First-principles data

We ran r²SCAN+rVV10 on CsLi3Hg2S4 in I-4m2 and found that its formation energy from the elements is -1.00 eV atom⁻¹. We ran DFT-PBE on K2PtCl6-type rubidium hexachloroplumbate and found that its mean atomic volume is 32.8 Å^3/atom. Experimentally, it has a volume of 29.46 Å³/atom (diffraction). We ran PBEsol+DMFT at 600 K with a fixed double counting on YCo2Ge2 in No. 139 (double counting: fixed, kelvin: 600) and found that its proportion of states on the magnetic ions at the poorer edge of the DMFT band gap, defined as 0 if the gap is absent or set by a broad band is 0.0 %. When CoRuSbO6 in No. 102 is calculated with r²SCAN+U, the magnetic moment per atom is 0.00 μB/atom. We ran r²SCAN+rVV10 with independent particles and G0W0's gap, where absorption reaches 1 per μm on Rb2Se3 in Cmc21 (gap: G0W0, wavelength: 480, thickness: 500) (remark: by direct transitions alone, 0.09 eV above the indirect gap) and found that its photon energy at which the absorption coefficient reaches 1 μm⁻¹ is 2.26 eV. When YSbOI in R3m is calculated with DFT (r2SCAN), the magnetic moment per atom is 0.00 μB/atom. We ran DFT (r2SCAN) on Ba2Zn2GaGe in P-6m2 and found that its density is 5.37 g/cm^3, its E_compound − E_competing phases is 34 meV per atom and its density of states at the Fermi level is 0.41 per eV per atom. When Li2ICl in P-4m2 is calculated with hybrid DFT (HSE06), the computed smallest direct band-gap energy Eg,dir is 5.15 eV. We ran hybrid DFT (HSE06) on KTlMg2F6 in No. 225 and found that its mean atomic volume is 13.4 Å^3/atom. When KPtAu in No. 74 is calculated with DFT (r2SCAN), the mean atomic volume is 20.8 Å^3/atom. When sodium antimonate in No. 12 is calculated with optB86b-vdW, the density is 4.62 g/cm^3. Measurements on NaSbO3 (brizziite, R-3) find a density of 4.82 g/cm³ (specific gravity). When VFeIrBe in F-43m is calculated with DFT (r2SCAN), the magnetic moment per atom is 0.00 μB/atom. When FeCo2Pt in No. 123 is calculated with DFT (r2SCAN), the maximum local moment m_max is 3.18 μB, the magnetic polarization J is 1.70 T, the abs(P(EF)) is 62 % and the min(E_non-FM) − EFM is 144 meV per magnetic atom. When Y4Hf3O12 in No. 2 is calculated with DFT-PBE, the mean atomic volume is 13.4 Å^3/atom. When Au6SeS2 in P42/nnm is calculated with r²SCAN+D4, the formation energy from the elements is -0.03 eV atom⁻¹. When CuCdBr3 in No. 9 is calculated with r²SCAN+rVV10, the magnetic moment per atom is 0.00 μB/atom. We ran DFT (r2SCAN) on LiAlSi2O6 in Fmm2 and found that its density is 1.89 g/cm^3, its E_compound − E_competing phases is 58 meV per atom and its cohesive energy per atom is 6.13 eV atom⁻¹. As measured, LiAlSi2O6 (spodumene, C2/c) has a density of 3.188 g/cm³ (298 K, X-ray). When caesium lithium tungstate in No. 216 is calculated with hybrid DFT (HSE06), the magnetic moment per atom is 0.00 μB/atom. When RuMoCl6 in No. 155 is calculated with r²SCAN+U+rVV10, the maximum local moment m_max is 2.13 μB, the magnetic polarization J is 0.13 T, the abs(P(EF)) is 100 % and the min(E_non-FM) − EFM is 4 meV per magnetic atom. We ran r²SCAN+rVV10 on Cs3VAs2 in C2/c and found that its formation energy from the elements is -0.52 eV atom⁻¹. We ran r²SCAN+U on NaNi2AlO4 in No. 65 and found that its mean atomic volume is 9.2 Å^3/atom. We ran DFT-PBEsol on Ce2In4GaBi in No. 139 and found that its common logarithm of the Kondo scale TK in K is 1.9, its P(4f⁰) for Ce (Kondo model) is 3 % and its average 4f hybridisation strength Δ in the 3 eV window just below EF is 75 meV. We ran DFT (r2SCAN) on LiBC2O4F2 in No. 63 and found that its formation energy from the elements is -2.02 eV atom⁻¹. When Hf3O2Se2S2 in No. 164 is calculated with r²SCAN+rVV10, the density is 7.50 g/cm^3 and the cohesive energy per atom is 6.50 eV atom⁻¹. We ran r²SCAN+rVV10 on BaPdF4 in No. 140 and found that its magnetic moment per atom is 0.00 μB/atom. When CsFe4Sb12 in No. 204 is calculated with DFT (r2SCAN), the density is 7.43 g/cm^3, the E_compound − E_competing phases is 82 meV per atom, the cohesive energy per atom is 2.93 eV atom⁻¹ and the density of states at the Fermi level is 0.35 per eV per atom. We ran r²SCAN+rVV10 on Al3PS3 in No. 7 and found that its formation energy from the elements is -1.09 eV atom⁻¹. We ran r²SCAN+U on olivine cobalt(II) orthosilicate and found that its mean atomic volume is 10.6 Å^3/atom. Measurements on Co2SiO4 (Pnma) find a volume of 10.56 Å³/atom (diffraction). When CaHg2Sb in Cmcm is calculated with r²SCAN+rVV10, the magnetic moment per atom is 0.00 μB/atom. When NbIrGe in No. 62 is calculated with DFT (r2SCAN), the formation energy from the elements is -0.59 eV atom⁻¹. When LiZnGe in No. 187 is calculated with DFT-PBE, the mean atomic volume is 16.6 Å^3/atom. As measured, it has a volume of 16.49 Å³/atom (diffraction). We ran hybrid DFT (HSE06) on MgGaSiN3 in Cc and found that its formation energy from the elements is -1.01 eV atom⁻¹.